Computed values

Cu3Pt4W (I4/mmm) by r²SCAN → volume 14 Å³ per atom
Ba3FeSn2O9 (P-3m1), +1.6% uniaxial strain along [11-20] by PET-OMat-S (machine-learned potential) → volume 14 Å³ per atom
27H-SiC (P3m1), +0.5% uniaxial strain along [11-20] by GGA-PBEsol → volume 10 Å³ per atom [experiment: unstrained SiC (R3m): volume = 10.34 Å³/atom (diffraction)]
Ta4C3P (R-3m) by HSE → volume 12 Å³ per atom
PtSnO4 (I41md) by HSE → volume 11 Å³ per atom
Bi2Sb2Se3Te3 (Imm2) by GGA-PBEsol → volume 29 Å³ per atom
Sr3Sc3Ge2NbO14 (P321) by r²SCAN → volume 14 Å³ per atom
C7H9N (Fdd2), under 1.5 GPa by r2SCAN+D3(BJ) → volume 8 Å³ per atom [experiment: C7H9N (Fdd2) at ambient pressure: volume = 9.48 Å³/atom (120 K, diffraction)]
Zr4HfSiN2 (P-6m2), +2.4% biaxial strain in the (0001) plane by r2SCAN+SOC → volume 17 Å³ per atom
Ni3FeSi2 (P-6m2) by MACE-MPA-0 (machine-learned potential) → volume 11 Å³ per atom
C5H3I2N (Fmm2) by HSE06+D3 → volume 17 Å³ per atom [experiment: volume = 16.30 Å³/atom (148 K, diffraction)]
Ga2In5SbN8 (P3m1) by MACE-MPA-0 (machine-learned potential) → volume 16 Å³ per atom
CuAg7 (P4/mmm), -2% equibiaxial strain in (110) by MACE-MPA-0 (machine-learned potential) → volume 17 Å³ per atom
Sc4La4Ge4CN (Cmmm) by GGA-PBEsol → volume 22 Å³ per atom
σ-AlTa2 (P42/mnm), +3.6% equibiaxial strain in (110) by PET-OMAD-S (machine-learned potential) → volume 17 Å³ per atom
Mg2SrP2O8 (R-3) by HSE → volume 11 Å³ per atom
Al5Ga3PAs7 (Pm), uniaxial [001] strain of +1.6% by HSE → volume 23 Å³ per atom
InPt2Y2 (Immm) by PET-OMat-S (machine-learned potential) → volume 22 Å³ per atom
AuNi2Hf2 (P4/mbm), -1% equibiaxial strain in (100) by PET-OMat-S (machine-learned potential) → volume 16 Å³ per atom
Sn2Cu2Te3 (P21/c), under 4 GPa by rev-vdW-DF2 → volume 23 Å³ per atom
zinc-blende SiGe (F-43m) by DFT-LDA → volume 21 Å³ per atom
Ga2In4Se5S (P3m1), under 6 GPa by rev-vdW-DF2 → volume 24 Å³ per atom
CaSrNI (R-3m) by HSE → volume 25 Å³ per atom
Pd4Fe3 (R3) by EAM (force field) → volume 13 Å³ per atom
Sn3SSe3Te2 (P3m1), P3m1 atomic arrangement with 0% mixed pairs by r2SCAN+D3(BJ) → volume 28 Å³ per atom
IrYGe2 (Cmcm) by GGA-PBEsol → volume 19 Å³ per atom
Pt2MnSb (I4/mmm) by SevenNet-0 (machine-learned potential) (remark: doubtful: it relaxed to a cell whose proportions differ from the given one's by over 8%) → volume 17 Å³ per atom
PbZr3C (Cmcm), +0.8% equibiaxial strain in (010) by r²SCAN → volume 20 Å³ per atom
SnMgCl6 (P312) by WC → volume 23 Å³ per atom
AuCu3S2 (R32) by SevenNet-l3i5 (machine-learned potential) → volume 20 Å³ per atom
C4H8N2O3 (P21), at 3 GPa by MACE-MPA-0+D3(BJ) (machine-learned potential) → volume 8 Å³ per atom [experiment: C4H8N2O3 (P21) at ambient pressure: volume = 8.03 Å³/atom (90 K, diffraction)]
ZnCd2PbSe4 (Cm), +1.6% equibiaxial strain in (010) by GGA-PBEsol → volume 29 Å³ per atom